Calculated properties

## L12-ordered CuAu3(111), 4.6 Å thin film
PBE+D3 results
remark: doubtful: the k-mesh, or the interpolation on it, may be too coarse
E_vac − E_F: 5.10 eV

## kotulskite (PdTe), neutral vacancy on the palladium sublattice (V_{Pd}), supercell of 32 atoms, under palladium-rich conditions
DFT-PBE results
remark: doubtful: it includes the strain energy of another functional's geometry
E_form: 0.08 eV

## HfSn (P213), (001) surface, 11.2 Å film
DFT-PBEsol results
computed energy gap: 0.00 eV

## InScSi2O7 (C2)
RPBE results
remark: doubtful: it includes the strain energy of another functional's geometry
ΔH_f: -2.47 eV atom⁻¹

## TiMoSi2 (P21/m)
DFT (LDA) results
ΔH_f: -0.59 eV atom⁻¹

## ordered Si1.5Ge0.5C (C222_1)
DFT (LDA) results
remark: doubtful: it includes the strain energy of another functional's geometry
ΔH_f: 0.17 eV atom⁻¹

## ordered Sn0.5Ge0.5Sb (I-42d), bismuth replacing tin (Bi_{Sn}), 12.5% Bi substitution
DFT (LDA) results
remark: doubtful: the k-mesh, or the interpolation on it, may be too coarse
density of states within about 0.4 eV of the Fermi energy: 0.473 states/eV per atom

## Ta6NbSbN8O8 (P1)
HSE06@PBE results
computed energy gap: 3.40 eV

## ordered Ga0.2Al0.8P(100) (Imm2), 7.7 Å thin film
DFT (LDA) results
IP: 5.82 eV

## ordered W0.5Mo0.5Se2 (P-6m2), scandium replacing tungsten (Sc_{W}), substituted fraction x = 1/4
DFT-PBE results
computed largest energy gap near the Fermi level: 0.365 eV
computed energy gap between occupied and unoccupied states: 0.000 eV
measured: W0.5Mo0.5Se2 (monolayer, P63/mmc): optical gap = 1.63 eV (monolayer, 12 K, photoluminescence)

## Ni2PdCo3Fe6 (Cmmm), neutral nickel-on-iron antisite (Ni_{Fe}) (next to 4 Co, 4 Fe and 4 Ni), pure-element reservoirs, 24-atom supercell
DFT-PBEsol results
E_form: -0.19 eV

## YKOS (Pmm2), neutral vacancy on the oxygen sublattice (V_{O}), 32-atom supercell
DFT-r2SCAN results
computed largest energy gap near the Fermi level: 1.103 eV
computed energy gap between occupied and unoccupied states: 1.103 eV

## ordered Cd0.5Zn0.5(11-20) (P-6m2), 8.7 Å thin film
DFT-PBE results
nearest-neighbor distance averaged over all atoms: 2.741 Å
slab thickness between the outermost nuclei: 7.934 Å
min. internuclear distance: 2.615 Å

## MoTiS2Te2 (P-6m2), bismuth replacing molybdenum (Bi_{Mo}), 11.1% Bi substitution
rev-vdW-DF2 results
cell length a: 3.412 Å
unit-cell parameter c: 13.20 Å
doped-site bond distance d_avg, averaged over the 6 nearest neighbours: 2.749 Å
volume change per atom: 3.275 %

## ordered Mg0.5Zn0.5O (P4/mmm)
DFT-PBEsol results
Debye temperature Θ_D from the average sound velocity: 656.2 K

## ordered Mg0.5Hg0.5Te (R3m), neutral mercury self-interstitial (Hg_{i}), pure-element reservoirs, 28-atom supercell
LAK results
remark: doubtful: it includes the strain energy of another functional's geometry
E_form: 1.88 eV

## VTaN2 (Pmm2)
DFT-r2SCAN results
density of states within about 0.4 eV of the Fermi energy: 0.109 states/eV per atom

## AsSbSe3 (Pnma), silicon replacing antimony (Si_{Sb}), substituted fraction x = 1/8
r²SCAN+rVV10 results
remark: doubtful: it includes the strain energy of another functional's geometry
substitution energy E_sub: 0.76 eV

## defect chalcopyrite Ga2ZnTe4
r²SCAN+D3(BJ) results
remark: doubtful: it includes the strain energy of another functional's geometry
ΔH_f: -0.45 eV atom⁻¹

## Zn2SSe (R3m), neutral Se vacancy, 28-atom cell
DFT-r2SCAN results
mean radial shift ⟨Δr⟩ of the defect's first neighbours (negative if inward): -0.300 Å
greatest distance moved by any host atom: 0.605 Å

## ReRuB4 (P-6m2), Cu substituting for Ru, 1 in 4
DFT-PBEsol results
substitution energy E_sub: 2.31 eV

## BN (P-6m2), neutral B vacancy (site 2 of 2), 48-atom cell, N-rich
DFT-r2SCAN results
remark: doubtful: it includes the strain energy of another functional's geometry
E_form: 7.56 eV

## ordered Hf0.25Ti0.75O2 (Immm), neutral vacancy on the titanium sublattice (V_{Ti}) (site 2 of 2), 36-atom supercell
DFT-HSE06 results
computed energy gap between occupied and unoccupied states: 0.000 eV

## Sn4SeS3 (Pm-3m)
DFT (LDA) results
V/N: 23.7 Å³ per atom

## Pt2Th (Fd-3m), neutral thorium-on-platinum antisite (Th_{Pt}), 24-atom supercell
DFT-PBEsol results
density of states within about 0.4 eV of the Fermi energy: 0.840 states/eV per atom

## BSb, neutral vacancy on the boron sublattice (V_{B}) in a sheet, 32-atom supercell
HSEsol results
remark: doubtful: the k-points may have missed a band edge, or a crossing of bands
electron affinity (EA): 4.94 eV

## CsCl-type CsH (Pm-3m), (110) surface, 5.4 Å film
DFT-HSE06 results
electron affinity (EA): 0.69 eV

## Al7Ni(11-20) (P-6m2), 7.1 Å thin film
DFT-PBE results
remark: doubtful
density of states within about 0.2 eV of the Fermi energy: 0.535 states/eV per atom

## WMoN (Imma), (110) surface, 5.9 Å film
DFT-PBE results
remark: doubtful: it includes the strain energy of another functional's geometry
surface energy σ: 2.70 J m-2

## Ga16Ni7Ti6 (Fm-3m), neutral vacancy on the nickel sublattice (V_{Ni}) (site 1 of 2), pure-element reservoirs, 29-atom supercell
DFT-PBEsol results
E_form: 0.92 eV

## BP (P63/mmc), sheet, 2 layers
DFT-r2SCAN results
remark: doubtful: the k-points may have missed a band edge, or a crossing of bands
computed energy gap: 0.62 eV
measured: bulk BP (adamantine, F-43m): band gap = 2.0 eV (300 K)

## ordered Ta0.6Nb0.4C (C2/m), neutral vacancy on the niobium sublattice (V_{Nb}), 30-atom supercell
DFT-PBE results
density of states within about 0.4 eV of the Fermi energy: 0.269 states/eV per atom